crystal	space group	system	expt.	method	remark	theoretical band gap [eV]
monoclinic BiCuP2Se6	C2/c, No. 15	-	BiCuP2Se6 (P-31c): band gap = 1.2 eV (powder, 295 K, diffuse reflectance)	HSE06+D3	-	1.83
CaFe3Ti4O12	Im-3	-	-	r2SCAN+U	-	1.55
Sr4Sm4Ga3AlO16	Cm	-	-	HSE06	4f levels left out	5.50
tetragonal ZrTaIr2SnSb	P-4m2, No. 115	-	-	DD-RSH-CAM with spin-orbit coupling	-	1.09
cubic CaDy2O4	Fd-3m, No. 227	-	-	r2SCAN+rVV10	4f levels left out	4.65
ilmenite-type MnGeO3	R-3	-	-	HSE06	-	3.63
tetragonal Bi2Mg4Al8Te13	I-4, No. 82	-	-	HSE06	-	2.47
monoclinic Ba32Y15CuO48F16	Cm, No. 8	-	-	HSE06	-	1.98
monoclinic Li3Zn4GaAl2Si10S10	C2/m, No. 12	-	-	r2SCAN+rVV10	-	0.76
Cd2GeAs4	Pnma	-	-	HSE06	-	0.67
hexagonal Mg3Ag	P63/mmc, No. 194	-	Mg3Ag (phase not stated): band gap = 0 eV (metallic, no gap)	r2SCAN	-	0.00
monoclinic KBa15NpW7O40	Cm, No. 8	start: r²SCAN	-	GW (G₀W₀@r2SCAN)	-	3.84
monoclinic Ta2NiAs	P21/m, No. 11	-	-	r2SCAN	-	0.00
monoclinic Cu2Ti3O7	P21/c, No. 14	-	-	HSE06	-	2.65
rhombohedral AgInF6	R-3, No. 148	-	-	HSE06	-	2.90
tetragonal Co5Ni4	I4/mmm, No. 139	-	-	r2SCAN	-	0.00